1. ordered Sn0.125Si0.375Ge0.5 [P-43m, No. 215], -1.5% (111) biaxial strain: DFT-LDA computed smallest direct gap 0.262 eV
2. cuprite (Cu2O), uniaxial [110] strain of +2%: GGA-PBEsol hole mass (harmonic mean over directions) 0.356 m_e, energy relative to the unstrained cell 0.144 meV/atom, uniaxial stress, positive in tension 0.176 GPa; vs measured: unstrained Cu2O (Pn-3m): hole mass = 0.7 m_e
3. ordered Zr0.5Ti0.5Si [Cmmm, No. 65]: GGA-PBE volume 16 Å³ per atom
4. InBPSb [R3m]: PET-OMat-S (machine-learned potential) elastic constant C44 34.12 GPa, Poisson's ratio (Hill average) 0.244, Vickers hardness (empirical estimate) 6.348 GPa, longitudinal speed of sound in a polycrystal 4.893 km/s, transverse speed of sound in a polycrystal 2.848 km/s, elastic Debye temperature 334.2 K
5. Ga6N3P2As [P3m1, No. 156], -2.4% (0001) biaxial strain: PET-OMat-S (machine-learned potential) volume 16 Å³ per atom
6. ZrSrO3 [Pm-3m, No. 221], pressurized to 20 GPa: r²SCAN lattice constant a 4.018 Å, density 5.808 g/cm³, mean distance to the nearest neighbour 2.175 Å, mean distance from the Zr site to its 6 nearest neighbours 2.009 Å; vs measured: ZrSrO3 (cubic perovskite, Pm-3m) at ambient pressure: a = 4.154 Å (high-temperature phase, stable above 1360 K); ZrSrO3 (cubic, Pm-3m) at ambient pressure: density = 5.48 g/cm³ (theoretical (X-ray) density)
7. GeSnO3 [Amm2, No. 38]: RPBE electron effective mass 0.36 electron masses
8. Pb3SSe2 [P-3m1, No. 164]: GGA-PBEsol elastic constant C33 57.52 GPa, elastic constant C44 29.99 GPa, Poisson's ratio (Hill average) 0.369, longitudinal speed of sound in a polycrystal 2.873 km/s, transverse speed of sound in a polycrystal 1.310 km/s, elastic Debye temperature 150.9 K
9. CdPbO2 [P4mm]: HSE (remark: doubtful: the step to a band edge, which was taken from another method's bands, may not hold here) computed smallest direct gap 1.233 eV
10. α-WC, +1.5% (0001) biaxial strain: GGA-PBE volume 11 Å³ per atom; vs measured: unstrained WC (P-6m2): volume = 10.32 Å³/atom (diffraction)
11. FePb2TaO6 [Fm-3m]: GGA-PBEsol volume 13 Å³ per atom
12. Sn2PbSe3 [P-3m1, No. 164], uniaxial [0001] strain of -3%: GGA-PBEsol energy relative to the unstrained cell 3.580 meV/atom, uniaxial stress, positive in tension -1.365 GPa
13. AuRbSe [Cmcm, No. 63]: MACE-MPA-0 (machine-learned potential) volume 35 Å³ per atom; vs measured: volume = 31.76 Å³/atom (diffraction)
14. MnCdSeTe [R3m, No. 160]: DFT-LDA (remark: not the ground state) hole mass (harmonic mean over directions) 0.138 m_e, largest spin moment on one atom 4.715 μB
15. WNbCN [Pmm2, No. 25], applied [010]–[001] shear of +6.75%: PW91 density of states within about 0.2 eV of the Fermi level 0.110 states/eV per atom
16. ordered SnTe0.75Se0.25 [R3m, No. 160]: PET-OMat-S (machine-learned potential) shear modulus (Hill average) 17.48 GPa, Young's modulus (Hill average) 43.99 GPa, elastic constant C11 58.96 GPa, elastic constant C12 16.76 GPa, elastic constant C13 22.48 GPa, elastic constant C33 36.61 GPa